Calculated properties

* orthorhombic PtSi (Pnma), (100) surface, 5.6 Å film: rev-vdW-DF2 computed band gap 0.00 eV [lab value: bulk PtSi (B31, Pnma): band gap 0 eV (a metal, no gap)]
* black orthorhombic CsPbI3 (010), film thickness 7.3 Å: PBE electron affinity 3.41 eV
* tetragonal CuO (101) (P4_2/mmc, No. 131), film thickness 10.1 Å: PBEsol surface energy 0.75 J/m²
* monoclinic NbWSe4 (C2/m, No. 12): r2SCAN+D3(BJ) formation energy -0.79 eV per atom
* SiS2-type BeBr2: rev-vdW-DF2 formation energy -1.25 eV per atom [lab value: formation enthalpy -1.229 eV/atom (powder, 298.15 K, evaluated thermochemical table)]
* ferroelectric LiTaO3 (R3c), (11-20) surface, 5.1 Å film: HSE06@PBE computed band gap 5.67 eV [lab value: bulk LiTaO3 (R3c): band gap 4.8 eV]
* trigonal Pt2CuAl6 (10-10) (P-3m1, No. 164), film thickness 14.3 Å: PBEsol work function 4.36 eV
* monoclinic Hg3Zn4Se2Te5 (Cm, No. 8), Al at the Zn position (AlZn) (site 4 of 4), substituted fraction x = 1/12: PBEsol lattice constant a 7.561 Å, lattice constant b 4.365 Å, lattice constant c 25.09 Å, mean distance from the doped site to its 4 nearest neighbours 2.663 Å, change in volume per atom 1.224 %